Calculated properties

When tungsten phosphide (WP) (space group #187) is calculated with PW91, the mean density of states in a window of roughly ±0.2 eV centred on E<sub>F</sub> is 0.379 states/eV per atom and the mean magnitude of the group velocity on the Fermi surface is 6.846 10⁵ m/s.
We ran MACE-MPA-0+D3(BJ) (machine-learned potential) on wurtzite aluminum nitride (-1.5% uniaxial strain parallel to [11-20]) and found that its volume per atom is 10.4 Å³/atom. Measurements on unstrained AlN (P63mc) find a volume of 10.43 Å³/atom (diffraction).
We ran HSE06@PBE on Sn5ZnSe6 (space group R3) and found that its theoretical minimum direct band gap is 1.266 eV.
When NbTaAl<sub>2</sub>O<sub>8</sub> (space group #8) (+2% uniaxial strain parallel to [100]) is calculated with GGA-PBEsol, the longest O bond length in the first coordination shell is 2.000 angstrom and the mean strain normal to the load axis is -0.633 %.
We ran GGA-PBEsol on Sn<sub>3</sub>SrBa<sub>2</sub>O<sub>9</sub> (space group #123) ((001) biaxial strain, ε = -1.5%) and found that its theoretical minimum direct band gap is 1.849 eV.
We ran PBEsol0 on zinc-blende gallium antimonide and found that its theoretical minimum direct band gap is 0.835 eV. When GaSb (F-43m) is measured, the band gap is 0.81 eV (zinc blende, 0 K, low-temperature photoluminescence).
When ScInGe<sub>2</sub>Al<sub>2</sub>O<sub>8</sub> (space group #6) (under 3 GPa) is calculated with r²SCAN (remark: doubtful), the hole eff. mass (directional harmonic avg.) is 3.120 m_0.
We ran r²SCAN on Ni<sub>5</sub>Pt<sub>3</sub>Si<sub>4</sub> (space group #156) (remark: doubtful: it includes the strain energy of another functional's geometry) and found that its formation energy is -0.50 eV atom⁻¹.
We ran PBE+D3(BJ) on Ga2SeS (space group P-6m2) and found that its elastic stiffness c33 is 38.12 GPa, its elastic stiffness c44 is 9.28 GPa and its Poisson's ratio (Voigt–Reuss–Hill average) is 0.250.
We ran GGA-PBEsol on NbTa<sub>2</sub>N<sub>3</sub> (space group #44) (50% unlike-species pairs, Imm2 ordering) and found that its formation energy is -1.37 eV atom⁻¹.
When Ca3ZnO4 (space group R-3m) is calculated with r²SCAN, the volume per atom is 12.7 Å³/atom.
When bcc iron (space group #229) is calculated with SCAN, the D(E<sub>F</sub>) is 0.889 states/eV per atom, the mean magnitude of the group velocity on the Fermi surface is 4.092 10⁵ m/s, the spin polarization P close to the Fermi level is -70.05 %, the Hill shear modulus is 24.04 GPa, the VRH Young's modulus is 68.99 GPa and the elastic stiffness c11 is 191.0 GPa. Measurements on it find a shear modulus of 82 GPa (α bcc), a Young's modulus of 200 GPa (bcc, average) and a C11 of 243.1 GPa (bcc).